DFT results

| Formula | Space group | Case | Theory | Result | experiment |
|---|---|---|---|---|---|
| C14H24Pb2 | C2/m | - | LDA | calculated smallest valence-to-conduction band gap at the same k-point 4.244 eV | - |
| beta-InSe | P63/mmc | +3.6% shear strain between [1-100] and [11-20] | B3PW91 | calculated smallest valence-to-conduction band gap at the same k-point 1.570 eV | unstrained InSe (P63/mmc): band gap 1.28 eV |
| Xe | Im-3m, cubic | - | LDA (VWN) | calculated smallest valence-to-conduction band gap at the same k-point 5.811 eV | Xe (Fm-3m): optical gap 8.36 eV (n=1 exciton in VUV absorption) |
| Bi2O6RuTi | R-3m, rhombohedral | at 3 GPa | HSEsol | calculated smallest valence-to-conduction band gap at the same k-point 0.638 eV | - |
| Ca2NbO6Sc | Fm-3m, cubic | - | DD-RSH-CAM | calculated smallest valence-to-conduction band gap at the same k-point 5.416 eV | - |
| GeHfO4 | Pmmn, orthorhombic | in the HfTiO4 lattice | r2SCAN | calculated smallest valence-to-conduction band gap at the same k-point 1.471 eV | - |
| Ca2GeAs2 | Cmc21 | - | rSCAN | calculated smallest valence-to-conduction band gap at the same k-point 0.701 eV | - |
| N3PSi2 | P21, monoclinic | in the Ge2PN3 lattice | GW (G0W0@HSE06) | calculated smallest valence-to-conduction band gap at the same k-point 3.257 eV; median optical excitation energy 7.061 eV | - |
| orthorhombic S2Si | Ibam, orthorhombic | - | r2SCAN | calculated smallest valence-to-conduction band gap at the same k-point 3.682 eV | - |
| GaInSe3TeZn | P1, triclinic | +2.4% [100] uniaxial strain | r2SCAN | calculated smallest valence-to-conduction band gap at the same k-point 1.509 eV | - |
| Pb2AlNbO6 | Fm-3m | on the lattice of Ba2AlNbO6 | LDA | calculated smallest valence-to-conduction band gap at the same k-point 2.579 eV | - |
| C10H24P2O4 | C2/m, monoclinic | +1% [001] uniaxial strain | HSE06+D3(BJ) | calculated smallest valence-to-conduction band gap at the same k-point 5.058 eV | - |
| PbTe | P63/mmc, hexagonal | - | r2SCAN+rVV10 | calculated smallest valence-to-conduction band gap at the same k-point 0.422 eV | PbTe (rocksalt, Fm-3m): smallest direct gap 0.32 eV (300 K, direct) |
| ordered InBr1.5I1.5 | P-6, hexagonal | at 3 GPa | DD-RSH-CAM | calculated smallest valence-to-conduction band gap at the same k-point 2.733 eV | - |
| BiCsInK | R3m, rhombohedral | at 2 GPa | PBEsol | calculated smallest valence-to-conduction band gap at the same k-point 0.835 eV | - |
| PbCl2-type Cl2Sn | - | - | evGW@r2SCAN | calculated smallest valence-to-conduction band gap at the same k-point 4.334 eV | band gap 3.9 eV (300 K, diffuse reflectance) |